At the HSE06 level, the (11-20) surface of Tl2MnSnCl6 in R-3 (11.1 Å film) (remark: not the ground state; doubtful: the result may have an error that comes from the set-up or the analysis) shows a largest spin moment on one atom of 4.570 μB. At the r2SCAN level, a (100) slab of LiFeCl4 in No. 82 (film 5.6 angstroms in thickness) shows a largest spin moment on one atom of 3.899 μB. According to optPBE-vdW, Cs3MnI5 in I4/mcm has a largest spin moment on one atom of 4.260 μB. According to HSE06, a (11-20) slab of O3-NaCoO2 (film 5.8 angstroms in thickness) has a largest spin moment on one atom of 2.942 μB. According to r2SCAN+D3(BJ)-ATM, Cl substituting for S in Na2HSI in P21/m (1 in 8) (remark: doubtful: differences from other cells or methods may come from unequal k-meshes, smearings or other settings) has a largest spin moment on one atom of 0.607 μB. According to r2SCAN, the (11-20) surface of AuCoO2 in R-3m (7.2 Å film) has a largest spin moment on one atom of 2.648 μB. According to PBEsol, a (110)-oriented film of SrMnZrN3 (~9 Å thick, indexed on the ordered crystal's axes) has a largest spin moment on one atom of 1.483 μB. At the HSE06 level, O-site N (site 1 of 2) in LuH2O2Cl in No. 62 (1 of 16 replaced) (remark: doubtful: the result may have an error that comes from the set-up or the analysis) shows a largest spin moment on one atom of 0.270 μB. At the PBEsol level, Pt-site Rh in Sr2PtH4 in No. 139 (1 of 5 replaced) (remark: doubtful: differences from other cells or methods may come from unequal k-meshes, smearings or other settings) shows a largest spin moment on one atom of 0.313 μB. According to r2SCAN+rVV10, Mn2InTaO6 in No. 146 has a largest spin moment on one atom of 4.294 μB. According to HSE06, Ge-site Mo in post-perovskite MgGeO3 (1 of 6 replaced) (remark: doubtful: differences from other cells or methods may come from unequal k-meshes, smearings or other settings) has a largest spin moment on one atom of 1.222 μB. At the r2SCAN level, C substituting for O (site 3 of 4) in YInO3 in P63cm (1 in 18) (remark: doubtful) shows a largest spin moment on one atom of 1.192 μB. According to mBJ, O3-LiCrO2 (remark: not the ground state) has a largest spin moment on one atom of 2.723 μB. Experimentally, it has an ordered moment of 2.68 μB (for Cr, neutron diffraction). At the LDA+U level, a two-dimensional structure of CoSb2O3Br2 in No. 2 (2-layer slab) (remark: not the ground state) shows a largest spin moment on one atom of 2.574 μB. At the r2SCAN level, RbCuCl3 in C2/c shows a largest spin moment on one atom of 0.578 μB. According to PBEsol, Li2UTe3 in C2/m has a largest spin moment on one atom of 2.019 μB.